DFT results

Crystal; Space group; System; Theory; Remark; Result; experimental value
Sb4 Se8 Sn1(100) surface; F-43m; -; r2SCAN+rVV10; -; ionisation energy 5.2 eV; -
N2 W1; P6_422; point defect V_{W}⁰, W-rich; r²SCAN; -; energy of formation 7.0 eV; -
Ag1 Cu1 Ge1 Te4 Zn1; I-4; point defect V_{Zn}⁰; r2SCAN+rVV10; -; total magnetic moment change ΔM upon vacancy formation 0.00 μB; -
ScFeAl; Amm2; (011) surface; r²SCAN; on the Sc2Al side of (011), C next to Al and Sc, H to Fe and Sc; r2SCAN energy of CH4 fragments coadsorbed on neighboring sites -0.67 eV; -
Ir3 Ni7(11-2) surface; C2/m; -; RPBE; -; RPBE molecular adsorption energy of H2O -0.12 eV; -
Ag1 Te2 Y1(001) surface; P-42_1m; -; RPBE; -; ΔE_H (RPBE) 1.24 eV; -
Cl1 Cu8 Ge4 Mg4 Te15; Cm; -; PBEsol; -; volume per atom 28 Å3/atom; -
Au2 Mg3 Pd3(201) surface; Pbam; -; r²SCAN; -; E_vac − E_F 4.3 eV; -
Ge1 Na1 O5 Sb1; C2/c; -; HSE06; -; "computed smallest direct gap 4.16 eV; computed E_g^SOC 4.16 eV; ρ_calc 4.97 g/cm³; energy above the convex hull of competing phases -23 meV atom⁻¹"; -
Ge1 In2 Mg1 N4; I-42m; -; HSE06; -; computed band gap E_g 2.0 eV; -
Hg1 Rh2 S4; Fd-3m; -; G0W0@r2SCAN (with r2SCAN's spin-orbit coupling added); -; "computed minimum direct band gap (G0W0+SOC) 1.35 eV; computed energy of the minimum direct gap above E_g in G₀W₀ with SO coupling 0.04 eV"; -
Ir1 Ni15 O48 Sr16; Cm; -; r2SCANh; -; computed band gap E_g 1.5 eV; -
Ba1 Cd7 Cu16 S32 Sn8; I-42m; -; r2SCANh; -; magnetic moment 0.0 μB per atom; -
wolframite-type ScTaO4; -; point defect Mg_{Sc}; derived from HSE06, and from the study of a defect (r2SCAN, against HSE06's band edges, with one trapped carrier's self-interaction removed); -; depth of the dopant acceptor level from the nearest band edge 1.03 eV; -
In2 S4 Te1; I4/m; -; r²SCAN; -; "ρ_calc 4.31 g/cm³; energy above the convex hull of competing phases 47 meV atom⁻¹; E_coh 3.20 eV/atom"; -
Cu5 Mg1; R32; point defect N_{i}; r²SCAN; sensitive to the k-mesh; interstitial nitrogen binding energy -0.97 eV; -
C3 Hf8 N2; C2/m; -; r²SCAN; -; incompressibility 183 GPa; -
Au8 Ce3 In4 Y1; R-3m; point defect V_{Au}⁰; r²SCAN; -; total magnetic moment change ΔM upon vacancy formation 0.03 μB; -
Cd1 In2 O6 Sn1; R3; -; r²SCAN; -; volume per atom 13 Å3/atom; -
N4 Sc3 Ta1; Cmmm; -; r2SCAN+rVV10; 100% if the elements aren't told apart; Wulff area fraction of the main facet family 67 %; -
Pd3 Te8; R-3; -; r2SCAN+rVV10; with most of the surface rearranged; "particle elongation (Gibbs–Wulff construction) 1.07; flatness of the equilibrium crystal shape 1; Wulff area fraction of the main facet family 32 %; area-averaged γ of the equilibrium crystal shape (ECS) 0.517 J/m2; E_form (5 nm NP) -0.151 eV/atom; sphericity of the Wulff shape 0.96"; -
ordered AlSb0.5As0.5; I-42d; -; a fit to the RPA's screening (on r2SCAN's bands); -; range-separation parameter μ 1.15 Å⁻¹; -
Ge2 Rh3 Zr1; P6_3/mmc; -; r²SCAN; -; magnetic moment 0.0 μB per atom; -
y-Y2Si2O7; -; -; HSE06; -; "computed smallest direct gap 7.18 eV; computed E_g^SOC 7.07 eV"; -
PbSbO2Cl; Cmcm; -; r2SCAN+rVV10, averaged at 300 K; -; mean hole effective mass m_h* 1.58 m0; -
Mg6 S1 Se5; C2/m; -; HSE06; -; "computed smallest direct gap 2.91 eV; computed E_g^SOC 2.66 eV"; -
Hg1 In2 S4; Fd-3m; -; HSE06; -; "computed smallest direct gap 1.78 eV; computed E_g^SOC 1.49 eV"; smallest direct gap = 1.75 eV (optical reflection), band gap = 2.0 eV (spinel)
Nb5 P4; I4/m; -; r²SCAN; -; volume per atom 18 Å3/atom; -
Ir1 Mg1 Sn1; F-43m; -; r²SCAN; -; volume per atom 20 Å3/atom; -
Bi2 Cd1(111) surface; Pnnm; -; r2SCAN+rVV10; perhaps lowered by a distortion; γ_surf 0.5 J/m2; -
Ba16Zr3Ti12IrO48; R3m; -; r²SCAN; -; "modulus of elasticity in shear 86 GPa; E-modulus 212 GPa"; -
Cu2 K2 Te4 Th1; C2/m; -; r²SCAN; -; ΔE_f -1.0 eV/atom; -